Simulation summary

Q: What does r2SCAN+rVV10 give for Ag2 As1 Rb1 (space group P4/nmm, no. 129)?
A: The density is 5.50 g/cm³ and the cohesive energy is 2.83 eV/atom.

Q: What does r2SCAN give for Al5 Os1 Sc3 (space group P-62m, no. 189)?
A: The volume is 18.2 Å³/atom.

Task: estimate the HSE06 result for Li2SiP2 (space group Cc).
Answer: net magnetic moment 0.00 μB/atom

Q: What does r2SCAN give for Cr5TeI8 (space group C2/m)?
A: The formation energy is -0.55 eV/atom.

Q: What does r2SCAN give for Li2Y2Co15 (space group R-3m)?
A: The volume is 12.8 Å³/atom.

Q: What does PBE give for Co1 Na4 O4 (space group P-1, no. 2)?
A: The largest atomic moment is 2.80 μB, the magnetisation is 0.00 T and the lead of parallel spins over the best other order is -22 meV per magnetic atom.

Task: estimate the PBE result for Sc3Ni2Al3 (space group P-62m).
Answer: formation energy -0.53 eV/atom

Task: estimate the HSE06 result for Li2 Mg1 Sn1 (space group F-43m, no. 216).
Answer: calculated least direct gap 2.06 eV

Q: What does r2SCAN+U give for Co1 F7 Ga1 (space group P-1, no. 2)?
A: The volume is 11.9 Å³/atom.

Task: estimate the r2SCAN+rVV10 result for Ag2 I6 Pd1 (space group P-31m, no. 162).
Answer: formation energy -0.16 eV/atom

Q: What does r2SCAN+U give for F6 Mo1 Na2 (space group C2/m, no. 12) (remark: the magnetic order is undecided)?
A: The largest atomic moment is 1.09 μB, the magnetisation is 0.14 T and the lead of parallel spins over the best other order is 0.0 meV per magnetic atom.

Task: estimate the r2SCAN result for IrOsO4 (space group Pmmm).
Answer: largest atomic moment 0.38 μB, magnetisation 0.00 T, size of the spin polarisation at Fermi level 0.0 % and lead of parallel spins over the best other order -10 meV per magnetic atom

Task: estimate the HSE06 result for Ba2 S6 Ti1 Zr1 (space group P63mc, no. 186).
Answer: calculated least direct gap 0.68 eV

Q: What does r2SCAN+rVV10 give for Bi2 Nb3 Te5 (space group I-43m, no. 217)?
A: The formation energy is -0.42 eV/atom.

Q: What does r2SCAN give for Co1 Li2 Mn3 O8 (space group R3m, no. 160)?
A: The volume is 9.6 Å³/atom.

Q: What does r2SCAN+U give for Cl2 Ti1 (space group P-3m1, no. 164)?
A: The largest atomic moment is 1.56 μB and the magnetisation is 0.00 T.

Task: estimate the r2SCAN+U result for CsFeGeO4 (space group P63).
Answer: volume 18.2 Å³/atom

When Pt1 Te1 (P63/mmc) is measured, the volume is 19.93 Å³/atom (diffraction).
Q: What does r2SCAN+rVV10 give for Pt1 Te1 (space group P-3m1, no. 164)?
A: The volume is 25.8 Å³/atom.

Q: What does r2SCAN give for Ti2NiPt (space group Fm-3m)?
A: The volume is 14.6 Å³/atom.

Task: estimate the r2SCAN+rVV10 with independent particles and G0W0's gap, at long wavelengths result for Ag1 Al1 P2 Se6 (space group P-31c, no. 163) (gap: G0W0, wavelength: 475, thickness: 500).
Answer: long-wave refractive index by independent particles 2.76 and long-wave birefringence by independent particles 0.517

Task: estimate the r2SCAN+rVV10 result for Cd3AsI3 (space group Cm).
Answer: energy above competing phases 28 meV/atom

Task: estimate the DFT (HSE06) result for Cr1 F6 Fe1 (space group R-3, no. 148) (start: HSE06).
Answer: band gap of the HSE06 run from which G0W0 starts 3.88 eV

Q: What does PET-OMat, by classical dynamics at 300 K give for O6 Pa1 Th2 (space group P-3m1, no. 164) (temperature: 2400)?
A: The linear thermal expansion at 300 K in dynamics under a universal potential is 11.2 10⁻⁶/K.

Q: What does r2SCAN give for RbMgMnSb2 (space group I-4m2)?
A: The calculated band gap is 0.00 eV.